tetragonal O6 Sn1 Sr2 Ti1 (space group P4/mmm) by DFT (PBE) -> volume 13.2 Å³ per atom
monoclinic Mo2 S5 Se3 W2 (space group Pm), ε_[100] = +1.2%, uniaxial by PBE+D3(BJ) -> volume 18.5 Å³ per atom
hexagonal Hf1 Nb1 P2 (space group P-6m2), ε_[1-100] = +0.75%, uniaxial by MACE-MPA-0 (machine-learned potential) -> volume 16.9 Å³ per atom
SnOS (space group P4/nmm) by WC -> volume 15.8 Å³ per atom
rhombohedral Ga4 In1 N5 (space group R-3m) by DFT (r2SCAN) -> volume 10.1 Å³ per atom
tetragonal As1 In2 P1 (space group P-4m2) by DFT (PBEsol) -> volume 26.8 Å³ per atom
perovskite barium tin oxide by rigid-ion Morse (force field) -> volume 14.0 Å³ per atom; vs experimental value: volume = 13.87 Å³/atom (diffraction)
rock-salt sodium bromide (space group Fm-3m), under 3 GPa by DFT (r2SCAN) -> volume 23.5 Å³ per atom; vs experimental value: NaBr (Fm-3m) at ambient pressure: volume = 26.64 Å³/atom (diffraction)
tetragonal Ge1 Li6 S8 W1 (space group P-42m) by DFT (PBEsol) -> volume 26.6 Å³ per atom
orthorhombic Hg6 S1 Se1 Te4 (space group C222) by DFT (PBE) -> volume 34.1 Å³ per atom
tetragonal Al1 Na1 Si1 (space group P4/nmm), (001) in-plane biaxial strain of +1.5% by DFT (PBEsol) -> volume 20.9 Å³ per atom; vs experimental value: unstrained Al1 Na1 Si1 (P4/nmm): volume = 21.03 Å³/atom (diffraction)
orthorhombic Pb3 Si5 (space group Amm2) by DFT (r2SCAN) -> volume 26.8 Å³ per atom